Task: estimate the PBEsol result for HfCu2Al [Fm-3m] (fixed TiCu2Al cell).
Answer: density of states within about 0.2 eV of the Fermi energy 0.281 states/eV per atom, mean Fermi velocity ⟨vF⟩ 7.901 10⁵ m/s, directionally averaged bare plasma frequency 5.931 eV and direction-averaged ρλ 11.04 10⁻¹⁶ Ω m²

Q: What does LDA give for BaBi2O4 [C2/m] (+1.2% biaxial strain in the (100) plane)?
A: The mean atomic volume is 18.0 A^3/atom.

Q: What does HSE06 give for CaMgSe2 [P4/mmm] (remark: doubtful: it includes the strain energy of another functional's geometry)?
A: The ΔE (vs. R-3m phase) is 46.64 meV atom⁻¹.

Q: What does r2SCAN give for SiGa [Amm2]?
A: The density of states within about 0.2 eV of the Fermi energy is 0.394 states/eV per atom.

Task: estimate the PBEsol result for SrBiPO6 [P312].
Answer: Hill shear modulus 47.57 GPa, isotropic Young's modulus in the Voigt–Reuss–Hill (VRH) scheme 123.9 GPa, elastic stiffness constant C11 232.4 GPa, elastic stiffness constant C12 120.8 GPa and elastic stiffness constant C13 51.16 GPa

Q: What does r2SCAN+rVV10 give for Au2CrO2 [P-3m1] (-0.5% biaxial strain in the (0001) plane)?
A: The spin polarization near EF is 85.95 %, the maximum spin magnetic moment on a single atom is 2.392 μB, the strain energy per atom is 0.690 meV atom⁻¹ and the average in-plane normal stress (+ tensile, − compressive) is -1.653 GPa.

Q: What does r2SCAN give for ordered AgBSe0.5Te1.5 [C2] (ε_biax = -1.5% in the (001) plane) (remark: without LO-TO splitting)?
A: The highest optical phonon frequency at Γ is 558 1/cm.

Q: What does PET-MAD-S 1.6 (machine-learned potential) give for ordered Mg0.4Zn0.6Se [R3m]?
A: The softest optical mode frequency at q = 0 (negative if unstable) is 35.60 1/cm, the mean κ_lat (T = 300 K) is 13.50 W/(m·K), the basal-plane (⊥ c) lattice thermal conductivity at room temperature is 15.24 W/(m·K), the κL,c(300 K) is 10.02 W/(m·K) and the average κL at room temperature (isotopically pure) is 14.39 W/(m·K).

Q: What does r2SCAN give for NaBrCl2 [R-3m] (remark: doubtful: it relaxed to a cell whose proportions differ from the given one's by over 8%)?
A: The hole effective mass mh* harmonically averaged over directions is 1.652 m_0, the elastic stiffness constant C11 is 3.14 GPa, the elastic stiffness constant C12 is 27.34 GPa, the elastic stiffness constant C13 is 15.60 GPa and the elastic stiffness constant C33 is 23.75 GPa.

Q: What does HISS give for CsRbK2I4 [P2/m]?
A: The computed minimum vertical band gap is 5.219 eV.

Task: estimate the r2SCAN result for CaCd2Zn2Te5 [R3m] (-0.75% uniaxial strain along [0001]).
Answer: mean atomic volume 33.9 A^3/atom

Q: What does r2SCAN give for Au4Co3 [I4/mmm] (remark: doubtful: it relaxed to a cell whose proportions differ from the given one's by over 8%)?
A: The softest optical mode frequency at q = 0 (negative if unstable) is 40.65 1/cm.

Q: What does PBEsol+DMFT give for Ta2V3 [Fmmm] (12 GPa)?
A: The computed band gap is 0.00 eV.

Q: What does MACE-MPA-0 (machine-learned potential) give for Ba2AuO2Br [R-3m] (remark: without LO-TO splitting)?
A: The highest optical phonon frequency at Γ is 505 1/cm.

Task: estimate the r2SCAN result for Ru3LiSi2 [P4/mmm].
Answer: computed band gap 0.00 eV

Q: What does r2SCAN give for PtZn2Ga [P63/mmc]?
A: The e-ph resistivity at room temperature (I ∥ ab) is 9.820 μΩ-cm, the c-axis electron-phonon resistivity at room temperature is 28.49 μΩ-cm, the electron-phonon coupling constant λ is 0.417 and the electronic mean free path at room temperature is 11.06 nm.

Task: estimate the SOGGA result for GaAl2BN4 [I-4].
Answer: computed band gap 2.88 eV

Q: What does PBEsol give for Ag2HgPbS2Se2 [Fmm2]?
A: The density of states within about 0.2 eV of the Fermi energy is 0.251 states/eV per atom, the Hill shear modulus is 12.04 GPa, the isotropic Young's modulus in the Voigt–Reuss–Hill (VRH) scheme is 33.66 GPa, the ν_VRH is 0.398, the isotropic aggregate VP is 3.265 km s⁻¹ and the vt (polycrystal) is 1.343 km s⁻¹.

Q: What does MACE-MPA-0 (machine-learned potential) give for ordered Mg0.25Hg0.75O [I4/mmm] (remark: without LO-TO splitting)?
A: The highest optical phonon frequency at Γ is 393 1/cm.

Task: estimate the PBEsol result for TaNbTiN3 [Amm2].
Answer: resistivity ρ at 300 K 28.3 μΩ-cm

Q: What does SevenNet-0 (machine-learned potential) give for Ba2ZrNbO6 [Fm-3m]?
A: The incompressibility is 149 GPa.

Q: What does r2SCAN give for ordered Ba0.5Ca0.5AgAs [P-3m1] (ε_biax = -1% in the (11-20) plane)?
A: The strain energy per atom is 1.668 meV atom⁻¹ and the average in-plane normal stress (+ tensile, − compressive) is -1.102 GPa.

Task: estimate the LDA result for ordered Sn0.5Ge0.5S0.5Se0.5 [Pmn21].
Answer: conduction-band effective mass 0.19 m_0

Task: estimate the r2SCAN result for LiNaSO4 [I-4].
Answer: mean atomic volume 13.5 A^3/atom
Experiment gives LiNaSO4 (P31c) a volume of 11.83 Å³/atom (296 K, diffraction).